Calculated properties

PBEsol+SOC run on HfIr₂TiY in I4̄m2 finished: N(E) within ~0.2 eV of E_F = 0.915 states/eV per atom
HSE06+D3(BJ) run on ordered Sn₀.₇₅Ge₀.₂₅S₀.₅Se₁.₅ in P3m1, +1.6% equibiaxial strain in (0001), other strain components zero finished: calculated E_g (direct) = 1.197 eV, strain energy = 5.770 meV/atom, average of the two in-plane principal stresses (tension taken as positive) = 2.466 GPa
rigid-ion Morse (force field) run on ilmenite-type zinc metastannate, uniaxial strain ∥ [0001]: +1.2% finished: V/N = 11.3 A^3/atom
HSE06 hybrid DFT run on Ru2CuAl in Pmmm finished: calculated band gap E_g = 0.00 eV
SevenNet-0 (machine-learned potential) run on Ag₂CoCu in P4/mmm finished: V/N = 14.7 A^3/atom
M11-L run on Ba2OTe in P4/nmm, +4.5% shear strain between [001] and [100] finished: calculated band gap E_g = 2.24 eV [observed: unstrained Ba2OTe (P4/nmm): band gap = 2.93 eV (single crystal, optical absorption edge)]
r2SCAN meta-GGA run on NaAg3TiS4 in P-43m (remark: without LO-TO splitting) finished: top zone-centre optical mode = 382 cm-1
r2SCAN meta-GGA run on AlGaY in P6̄m2 finished: V/N = 20.9 A^3/atom
DFT (PBEsol) run on NaCdP in P63/mmc finished: B_0 = 36 GPa
DD-RSH-CAM run on magnesium polonide in F4̄3m finished: calculated band gap E_g = 2.07 eV
HSEsol run on Au₃Ti₂ in C2/m finished: N(E) within ~0.2 eV of E_F = 0.586 states/eV per atom, spin polarization P close to the Fermi level = 14.44 %, largest atomic spin magnetic moment = 1.108 μ_B
r2SCAN meta-GGA run on Hf₂PtZr in P4/mmm finished: formation enthalpy = -0.57 eV atom⁻¹